ordered CaSe0.5Te0.5 (space group R-3m, rhombohedral) was studied in PET-MAD-S 1.6 (machine-learned potential), where its formation energy from the elements equals -2.12 eV atom⁻¹.
Tl2LiYI6 (space group Fm-3m, cubic) was studied in HSE, where its theoretical lowest direct bandgap equals 3.381 eV.
SrNi2In3 (space group P6/mmm, hexagonal) was studied in r²SCAN, where its atomic volume equals 21.0 Å³ per atom.
CSbO3 (space group R-3m, rhombohedral) was studied in HSE06+D3, where its theoretical lowest direct bandgap equals 2.727 eV.
Experimentally, unstrained W2B (I4/mcm) has a volume of 12.26 Å³/atom (diffraction). W2B (space group I4/mcm) (+1.5% uniaxial strain along [100]) was studied in PET-OMAD-S (machine-learned potential), where its atomic volume equals 12.2 Å³ per atom.
AgAu2Al (space group Cm, monoclinic) was studied in HSE, where its average DOS within approximately ±0.2 eV of the Fermi level equals 0.186 states/eV per atom and its mean Fermi speed equals 11.39 10⁵ m/s.
CaZnAl (space group F-43m, cubic) was studied in HSE, where its bulk modulus B equals 42 GPa.
Within HSE, CdHg3SSeTe2 (space group Cm, monoclinic) is found to have an effective mass of electrons of 0.03 m₀.
NbVRuC (space group P-3m1, trigonal) was studied in GGA-PBEsol, where its atomic volume equals 12.4 Å³ per atom.
In the lab, MnGa4 (Im-3m) at ambient pressure shows a band gap of 0 eV (a metal, no gap). MnGa4 (space group Im-3m, cubic) (under 8 GPa pressure) was studied in WC, where its theoretical band gap E_g equals 0.00 eV.
MgGeN2O8 (space group C2/m, monoclinic) was studied in WC (remark: doubtful), where its m_h* (harmonic average over directions) equals 1.896 m₀.
Ba4PbO5 (space group I4, tetragonal) (+2% isotropic strain within the (001) plane) was studied in GGA-PBEsol (remark: without LO-TO splitting), where its highest-frequency Γ mode without LO–TO splitting equals 365 cm⁻¹.
Within LAK, K2PbSnSb2 (space group P3m1) is found to have a theoretical band gap E_g of 0.39 eV.
Within rVV10, GaAsSe4 (space group P-42c, tetragonal) (remark: without LO-TO splitting) is found to have a highest-frequency Γ mode without LO–TO splitting of 284 cm⁻¹.
ordered Zr0.5Ti0.5Se2 (space group P2/m, monoclinic) (+3% biaxial strain in (100), no Poisson relaxation) was studied in vdW-DF2, where its E_strain equals 17.52 meV/atom and its average in-plane normal stress (+ tensile, − compressive) equals 3.260 GPa.
CuBS2 (space group I-42d, tetragonal) (+1% isotropic strain within the (110) plane) was studied in GGA-PBEsol, where its lowest Γ-point phonon frequency excluding acoustic modes (imaginary reported as negative) equals 102.1 cm⁻¹, its mean high-frequency relative permittivity equals 8.654 and its direction-averaged n(0) equals 2.942.
Within HSE, Mg2Hg5S7 (space group R3m, rhombohedral) (under +3% shear between [0001] and [1-100]) (remark: without LO-TO splitting) is found to have a highest-frequency Γ mode without LO–TO splitting of 380 cm⁻¹.
Pt5SiP (space group P4/mmm) was studied in r2SCAN+rVV10, where its formation energy from the elements equals -0.34 eV atom⁻¹.
When GeO2 (P42/mnm) is measured, the static permittivity is 14.5 (single crystal, in the basal plane, infrared reflectance). Within GGA-PBEsol, GeO2 (space group P2_1/c, monoclinic) is found to have an ε(0) of 5.6.
Within GGA-PBEsol, Sc3GaO (space group P63/mmc) (remark: without LO-TO splitting) is found to have a highest-frequency Γ mode without LO–TO splitting of 609 cm⁻¹.
Within r²SCAN, BaZnIn3 (space group I-4m2, tetragonal) (remark: without LO-TO splitting) is found to have a highest-frequency Γ mode without LO–TO splitting of 150 cm⁻¹.
Within rSCAN, SnHgBe2Te4 (space group P3m1, trigonal) (remark: doubtful: it includes the strain energy of another functional's geometry) is found to have a formation energy from the elements of -0.19 eV atom⁻¹.
Ga2Al3P4As (space group Imm2, orthorhombic) (-2.4% isotropic strain within the (010) plane) was studied in GGA-PBEsol, where its lowest Γ-point phonon frequency excluding acoustic modes (imaginary reported as negative) equals 74.15 cm⁻¹.
Y4Ru3Pd (space group P4/mmm) was studied in HSE, where its atomic volume equals 19.8 Å³ per atom.